MACE-MPA-0 (machine-learned potential) run on luzonite Al0.25Ga0.75As finished: bulk modulus B = 69 GPa
PET-MAD-S 1.6+D3(BJ) (machine-learned potential) run on In4TeSSe2 (space group #8) finished: bulk modulus B = 28 GPa
DFT-PBEsol run on zincblende CdSe (space group #216) finished: bulk modulus B = 52 GPa; vs lab value: CdSe (wurtzite, P63mc): bulk modulus = 53 GPa
revPBE+D3(BJ) run on ordered InSe0.5S0.5 (space group #164) finished: bulk modulus B = 33 GPa
SevenNet-l3i5 (machine-learned potential) run on Ga3Al3As5P (space group #8) finished: bulk modulus B = 65 GPa
PET-OMat-S (machine-learned potential) run on Mg2Cu3Ag (space group #166) finished: bulk modulus B = 84 GPa
MACE-MPA-0+D3(BJ) (machine-learned potential) run on ScAlO3 (space group #12) finished: bulk modulus B = 164 GPa; vs lab value: ScAlO3 (GdFeO3-type perovskite, Pnma): bulk modulus = 218 GPa (isothermal, from high-pressure compression)
PET-MAD-S 1.6 (machine-learned potential) run on Si4GeC2Sn (space group #6) finished: bulk modulus B = 109 GPa
DFT-PBE run on CuGaPCl (space group #160) finished: bulk modulus B = 54 GPa
PET-OMAD-S+D3(BJ) (machine-learned potential) run on In3Ga5Te2Se2S4 (space group #156) finished: bulk modulus B = 39 GPa
DFT-PBE run on zinc-blende AlP (space group F-43m) finished: bulk modulus B = 81 GPa; vs lab value: bulk modulus = 95 GPa
MACE-MPA-0 (machine-learned potential) run on SrFePdGe2 (space group I-4m2) finished: bulk modulus B = 70 GPa
PET-OMat-S (machine-learned potential) run on TaVP2 (space group #44) finished: bulk modulus B = 177 GPa
MEAM (force field) run on MnFe6 (space group #12) finished: bulk modulus B = 165 GPa
DFT-PBEsol run on ordered Cd0.25Zn0.75O (space group #8) finished: bulk modulus B = 130 GPa
MACE-MPA-0 (machine-learned potential) run on MgCdZn2O4 (space group #160) finished: bulk modulus B = 107 GPa
PET-OMat-S (machine-learned potential) run on Ni7PtGeSi3 (space group #6) finished: bulk modulus B = 167 GPa
optB88-vdW run on Na2ClF (space group #123) finished: bulk modulus B = 34 GPa
GFN1-xTB (tight binding) run on Al6Ga2PAs7 (space group #8) finished: bulk modulus B = 65 GPa
SevenNet-l3i5 (machine-learned potential) run on HfTiSiGeO8 (space group #119) finished: bulk modulus B = 220 GPa
PET-OMAD-S (machine-learned potential) run on CuPt-ordered In0.5Al0.5P finished: bulk modulus B = 73 GPa
MACE-MPA-0 (machine-learned potential) run on ordered Fe2As0.5P0.5 (space group #99) (remark: not the ground state) finished: bulk modulus B = 123 GPa
DFT-PBE run on Cd3Hg2Te5 (space group R3m) finished: bulk modulus B = 35 GPa
DFT-PBE run on Li2GaAlO4 (space group #12) finished: bulk modulus B = 132 GPa